DFT results

| Compound | Symmetry | Case | Theory | Remark | Result | experiment |
|---|---|---|---|---|---|---|
| Ta₃NbC₄ | P-6m2 | - | GGA-PBE | doubtful | density of electronic states g(E) within roughly 0.2 eV on either side of the Fermi level 0.454 states/eV per atom | - |
| Nb₄BPSe₂ | P-3m1 | - | GGA-PBE | - | density of electronic states g(E) within roughly 0.2 eV on either side of the Fermi level 0.556 states/eV per atom | - |
| A15 Ta₃Au | Pm-3n | +3% biaxial strain in the (110) plane, other dimensions held | GGA-PBEsol | - | density of electronic states g(E) within roughly 0.2 eV on either side of the Fermi level 1.431 states/eV per atom; mean in-plane stress σ∥ (positive = tensile) 12.49 GPa | - |
| InSbTe₃ | C2/m | - | r2SCAN+rVV10 | doubtful | density of electronic states g(E) within roughly 0.2 eV on either side of the Fermi level 0.244 states/eV per atom | - |
| dhcp Al | P6₃/mmc | +3% biaxial strain in the (0001) plane, other dimensions held | GGA-PBE | - | density of electronic states g(E) within roughly 0.2 eV on either side of the Fermi level 0.442 states/eV per atom; average electron speed at the Fermi level 12.75 10⁵ m/s; strain energy 15.96 meV atom⁻¹; mean in-plane stress σ∥ (positive = tensile) 4.611 GPa | - |
| PtNi3SiGe3 | Pm | -0.8% biaxial strain in the (001) plane | GGA-PBE | - | density of electronic states g(E) within roughly 0.2 eV on either side of the Fermi level 0.326 states/eV per atom; strain energy 1.331 meV atom⁻¹; mean in-plane stress σ∥ (positive = tensile) -1.831 GPa | - |
| TiTaRu₂ | Fm-3m | at 3 GPa | LDA+SOC | doubtful | density of electronic states g(E) within roughly 0.2 eV on either side of the Fermi level 0.866 states/eV per atom | - |
| GeGaSbS₄ | R3m | - | rev-vdW-DF2 | doubtful | density of electronic states g(E) within roughly 0.2 eV on either side of the Fermi level 0.100 states/eV per atom | - |
| MnFeCo | I4mm | - | GGA-PBE | doubtful | density of electronic states g(E) within roughly 0.2 eV on either side of the Fermi level 1.505 states/eV per atom; average electron speed at the Fermi level 2.521 10⁵ m/s; spin polarization near the Fermi level -28.03 %; maximum atom-resolved spin moment 1.875 Bohr magnetons; polarization-averaged intraband plasma energy 5.549 eV; basal-plane Drude plasma energy ħω_p 6.039 eV | - |
| gray tin (Sn) | - | +0.8% uniaxial strain along [001] | SCAN | - | density of electronic states g(E) within roughly 0.2 eV on either side of the Fermi level 0.100 states/eV per atom | - |
| GaSn₃ | Fm-3m | - | GGA-PBEsol | doubtful | density of electronic states g(E) within roughly 0.2 eV on either side of the Fermi level 0.571 states/eV per atom; average electron speed at the Fermi level 11.20 10⁵ m/s | - |
| VTaSe₄ | P-6m2 | - | r²SCAN | - | density of electronic states g(E) within roughly 0.2 eV on either side of the Fermi level 0.423 states/eV per atom; spin polarization near the Fermi level 7.80 %; maximum atom-resolved spin moment 1.138 Bohr magnetons | - |
| HfTiVN₃ | P3m1 | on the lattice of HfTiNbN3 | GGA-PBEsol | - | density of electronic states g(E) within roughly 0.2 eV on either side of the Fermi level 0.544 states/eV per atom | - |
| ErSi₂ | P6/mmm | - | DFT-LDA | doubtful | density of electronic states g(E) within roughly 0.2 eV on either side of the Fermi level 2.663 states/eV per atom; average electron speed at the Fermi level 0.953 10⁵ m/s; spin polarization near the Fermi level -84.27 % | - |
| L12 Fe₃Ga | - | +3% uniaxial strain along [001], other dimensions held | GGA-PBEsol | - | density of electronic states g(E) within roughly 0.2 eV on either side of the Fermi level 0.433 states/eV per atom; average electron speed at the Fermi level 2.760 10⁵ m/s; maximum atom-resolved spin moment 2.417 Bohr magnetons; strain energy 6.919 meV atom⁻¹; stress along the uniaxial loading direction (positive for tension) 6.375 GPa | unstrained Fe3Ga (Fm-3m): ordered moment 2.5 μB (for Fe) |
| MoPBr | P-6m2 | - | DFT-LDA | - | density of electronic states g(E) within roughly 0.2 eV on either side of the Fermi level 1.057 states/eV per atom | - |